First-principles data

| Crystal | Space group | System | Method | Remark | Result | measured |
|---|---|---|---|---|---|---|
| trigonal InGaAlSb3 | P3m1, #156 | - | DFT (PBE) | - | formation enthalpy -0.1 eV per atom | - |
| TbAs | Fm-3m | +0.5% uniaxial strain along [110] | MACE-MPA-0 (machine-learned potential) | - | volume 25 Å3/atom | unstrained TbAs (Fm-3m): volume 24.69 Å³/atom (diffraction) |
| Sr2Ca2As2O | Cmm2 | - | DFT (PBEsol) | - | volume 25 Å3/atom | - |
| orthorhombic Pb4Sn2Ta2O13 | Imm2, #44 | - | DFT (PBE) | - | reciprocal of the direction-averaged inverse hole effective mass 1.212 mₑ | - |
| tetragonal LiGaO2 | P4/mmm, #123 | +1.6% uniaxial strain along [001] | DFT-LDA | - | lowest ω_opt(Γ) (< 0 if imaginary) 171.9 cm⁻¹ | - |
| orthorhombic Hf2SnGeO8 | Cmmm, #65 | -0.5% biaxial strain in the (001) plane | MACE-MPA-0 (machine-learned potential) | - | E_strain 0.578 meV atom⁻¹; mean biaxial stress (tension positive) -1.562 GPa | - |
| orthorhombic NaTa3O8 | Pmmn, #59 | -2.4% uniaxial strain along [010] | DFT (PBEsol) | - | a 3.810 angstrom; length of lattice vector b 8.554 angstrom; c-axis lattice parameter 10.42 angstrom; density 6.784 g/cm^3; average nearest-neighbor distance 1.903 angstrom; minimum first-shell distance around Ta 1.771 angstrom | - |
| tetragonal Mo3Al5 | P4/mmm, #123 | - | PET-OMAD-S (machine-learned potential) | - | volume 15 Å3/atom | - |
| cubic ZrZn3 | Pm-3m, #221 | - | SevenNet-0 (machine-learned potential) | - | G_VRH 37.44 GPa; polycrystalline Young's modulus (Hill) 100.3 GPa; C11 138.6 GPa; C12 87.32 GPa; C44 48.28 GPa; isotropic Poisson ratio (VRH) 0.340 | - |
| hexagonal Ni2BiBr | P-6m2, #187 | at 10 GPa | DFT (PBEsol) | - | a 3.876 angstrom; c-axis lattice parameter 5.059 angstrom; density 10.25 g/cm^3; average nearest-neighbor distance 2.513 angstrom; avg. NN distance at the Bi site (6 neighbors) 2.589 angstrom | - |
| θ-Al2O3 | - | +2% biaxial strain in the (001) plane | rigid-ion Morse (force field) | - | volume 9 Å3/atom | unstrained Al2O3 (C2/m): volume 9.37 Å³/atom (diffraction) |
| alpha-NiS | - | - | MACE-MPA-0 (machine-learned potential) | - | formation enthalpy -0.3 eV per atom | formation enthalpy -92.8 kJ/mol (NiAs type, 298 K) |
| Pb5SeTe4 | R-3m | -3% uniaxial strain along [11-20] | DFT (PBEsol) | - | volume 32 Å3/atom | - |
| rhombohedral AsSbSe2Te | R3m, #160 | - | HSE06 hybrid DFT | - | calculated energy gap 0.5 eV | - |
| PbCdSeTe | R3m | +1.6% uniaxial strain along [0001], other dimensions held | r2SCAN meta-GGA | doubtful | minimum first-shell distance around Se 2.875 angstrom; longest Se–X distance (X = first-shell neighbor) 3.156 angstrom | - |
| orthorhombic TiVO4 | Pmc21, #26 | - | optB86b-vdW | - | DOS within ~0.4 eV of EF 0.250 states/eV per atom; spin polarization near the Fermi level 64.46 %; largest single-site spin moment (m_max) 0.962 μ_B | - |